PdNiSi2 in P21/m was studied in r2SCAN (remark: doubtful: it includes the strain energy of another functional's geometry), where its ΔHf equals -0.45 eV per atom. Within PBEsol, cubic zirconium oxide is found to have a volume of 10.9 Å³/atom. Experimentally, ZrO2 (Fm-3m) has a volume of 11.34 Å³/atom (diffraction).